Calculated properties

PBE gives a Fe_Mg center in AlInMgO4 (R3m, #160) (substituted fraction x = 1/4) a unit-cell edge length a of 3.317 Å, a c lattice constant of 25.53 Å, an average distance from the dopant site to its 4 nearest neighbors of 2.002 Å and a ΔV_atom/V_atom of 0.596 %.

PBE+D3(BJ) gives Bi substituting for Te (site 4 of 5) in HfPt2SeTe5 (P3m1) (1 in 20) a unit-cell edge length a of 3.972 Å, a c lattice constant of 16.77 Å, an average distance from the dopant site to its 3 nearest neighbors of 2.781 Å and a ΔV_atom/V_atom of 0.410 %.

PBE predicts that Al2C2Fe3Mo3 (P-4m2, #115) has a unit-cell edge length a of 4.002 Å and a c lattice constant of 7.914 Å.

LDA predicts that AlInN4Sc2 (Pmm2, #25) has a unit-cell edge length a of 3.115 Å, a b of 4.436 Å and a c lattice constant of 6.174 Å.

PBEsol predicts that a Co_Si center (next to 1 Ge and 3 Si) in GeSi (P-1, #2) (substituted fraction x = 1/16) has a unit-cell edge length a of 3.937 Å, a b of 6.753 Å, a c lattice constant of 6.755 Å, an average distance from the dopant site to its 4 nearest neighbors of 2.214 Å and a ΔV_atom/V_atom of -1.385 %.

PBE gives a Cd_Na center in antifluorite sodium selenide (substituted fraction x = 1/32) a unit-cell edge length a of 6.854 Å, an average distance from the dopant site to its 4 nearest neighbors of 2.969 Å and a ΔV_atom/V_atom of 0.499 %.

PBEsol gives Cd2MnS3 (Imm2, #44) a unit-cell edge length a of 4.052 Å, a b of 12.10 Å, a c lattice constant of 5.696 Å, a density of 4.472 g/cm³, a ⟨dNN⟩ of 2.424 Å and a minimum nearest-neighbour distance of 2.370 Å.

PBEsol predicts that an As_Se center (next to 3 Hg and 1 Zn) in HgSe2Te4Zn5 (P3m1, #156) (substituted fraction x = 1/6) has a unit-cell edge length a of 4.228 Å, a c lattice constant of 20.99 Å, an average distance from the dopant site to its 4 nearest neighbors of 2.504 Å and a ΔV_atom/V_atom of -0.327 %.

PBE predicts that Ti substituting for Sc in ScInO3 (R-3) (12.5% Ti) has a unit-cell edge length a of 5.467 Å, a c lattice constant of 14.60 Å, an average distance from the dopant site to its 6 nearest neighbors of 2.037 Å and a ΔV_atom/V_atom of -0.088 %.

LDA predicts that a (100) film of RuNi (about 8 Å thick ({111} on the underlying cubic axes)) has a unit-cell edge length a of 2.574 Å, a b of 4.350 Å, a ⟨dNN⟩ of 2.504 Å and a height difference Δz between the highest and lowest atoms of 6.255 Å.

PBE predicts that Co2PSbZr2 (R3m, #160) has a unit-cell edge length a of 4.170 Å, a c lattice constant of 20.56 Å, a density of 7.290 g/cm³, a ⟨dNN⟩ of 2.464 Å and a minimum nearest-neighbour distance of 2.411 Å.

PBE gives a Na_Ca center (next to 1 Bi, 8 Ca and 4 In) in BiCa4In (P4mm, #99) (substituted fraction x = 1/16) a unit-cell edge length a of 4.910 Å, a c lattice constant of 8.528 Å, an average distance from the dopant site to its 13 nearest neighbors of 3.841 Å and a ΔV_atom/V_atom of 0.234 %.

r2SCAN gives Cd5S3Se3Zn (P3m1, #156) a unit-cell edge length a of 4.185 Å and a c lattice constant of 20.69 Å.

PBEsol gives an As_O center in Fe2OSe (Cmmm, #65) (substituted fraction x = 1/8) a unit-cell edge length a of 5.723 Å, a b of 5.365 Å, a c lattice constant of 3.535 Å, an average distance from the dopant site to its 4 nearest neighbors of 2.216 Å and a ΔV_atom/V_atom of 2.951 %.

PBE predicts that wurtzite gallium phosphide (P63mc, #186) (-1.5% biaxial strain in the (0001) plane) has a unit-cell edge length a of 3.825 Å and a c lattice constant of 6.426 Å. Experiment gives GaP (P63mc) a = 3.839, c = 6.34 Å (nanostructure, powder X-ray diffraction).

PBEsol gives As2In5P3 (Cm, #8) a unit-cell edge length a of 13.98 Å, a b of 4.219 Å, a c lattice constant of 10.32 Å and a lattice parameter β (conventional cell) of 119.6 deg.

PBE predicts that BaPb (P21/m, #11) has a unit-cell edge length a of 5.392 Å, a b of 4.877 Å, a c lattice constant of 6.997 Å, a density of 6.739 g/cm³, a ⟨dNN⟩ of 3.436 Å and a mean interatomic distance between barium and its 9 nearest neighbouring atoms of 3.851 Å.

LDA gives a Mg_Ag center in AgAl5MoW (P4/mmm, #123) (substituted fraction x = 1/4) a unit-cell edge length a of 3.810 Å, a c lattice constant of 8.213 Å, an average distance from the dopant site to its 12 nearest neighbors of 2.736 Å and a ΔV_atom/V_atom of -0.249 %.

rev-vdW-DF2 gives MgO3Pb2 (P4mm, #99) a unit-cell edge length a of 4.008 Å.

PBE gives HfN2Zr (P3m1, #156) a unit-cell edge length a of 3.171 Å and a c lattice constant of 21.88 Å.

PBEsol predicts that MgSi (P-1, #2) has a unit-cell edge length a of 4.354 Å, a b of 6.200 Å and a c lattice constant of 8.884 Å.

PBEsol predicts that Ga substituting for Ge in GeSi4 (C2/m) (1 in 6) has a unit-cell edge length a of 6.717 Å, a b of 3.881 Å, a c lattice constant of 15.91 Å, an average distance from the dopant site to its 4 nearest neighbors of 2.377 Å and a ΔV_atom/V_atom of 0.043 %.

r2SCAN gives Sn substituting for In (next to 1 As and 3 P) in In2GaAsP2 (Cc) (25% Sn) a unit-cell edge length a of 7.181 Å, a b of 12.45 Å, a c lattice constant of 7.168 Å, an average distance from the dopant site to its 4 nearest neighbors of 2.643 Å and a ΔV_atom/V_atom of 2.437 %.

r2SCAN gives Sb substituting for Cd in CdGa2S4 (Fd-3m) (12.5% Sb) a unit-cell edge length a of 10.47 Å, an average distance from the dopant site to its 4 nearest neighbors of 2.597 Å and a ΔV_atom/V_atom of 1.296 %.

PBEsol predicts that Ba2O6TiZr (Fm-3m, #225) has a unit-cell edge length a of 8.166 Å.

PBE gives Ru5Pt3 (Pmm2) a unit-cell edge length a of 2.755 Å, a b of 4.385 Å and a c lattice constant of 9.586 Å.

PBE gives Ga substituting for Pt in CoPtSi4 (R-3m) (14.3% Ga) a unit-cell edge length a of 3.903 Å, a c lattice constant of 19.92 Å, an average distance from the dopant site to its 8 nearest neighbors of 2.561 Å and a ΔV_atom/V_atom of 0.629 %.

PBE+D3(BJ) predicts that an I_Se center (site 1 of 3) in Ga4SSe3 (P3m1, #156) (substituted fraction x = 1/12) has a unit-cell edge length a of 3.757 Å, a c lattice constant of 15.87 Å, an average distance from the dopant site to its 3 nearest neighbors of 2.828 Å and a ΔV_atom/V_atom of 1.443 %.

PBEsol gives Ga3AlN4 (P3m1) a unit-cell edge length a of 3.164 Å and a c lattice constant of 20.55 Å.

r2SCAN predicts that MgPb2SeTe2 (I4mm, #107) has a unit-cell edge length a of 4.437 Å, a c lattice constant of 18.55 Å, a density of 7.029 g/cm³, a ⟨dNN⟩ of 2.947 Å and a minimum nearest-neighbour distance of 2.694 Å.

PBE gives cubic Ag2O (Pn-3m) a unit-cell edge length a of 4.810 Å, a density of 6.915 g/cm³, a ⟨dNN⟩ of 2.083 Å and a minimum nearest-neighbour distance of 2.083 Å. Experimentally, it has a = 4.74 Å (C3 (cuprite type), diffraction) and a density of 7.14 g/cm³ (298 K).

r2SCAN gives LiPtSc2 (Fm-3m, #225) a unit-cell edge length a of 6.587 Å.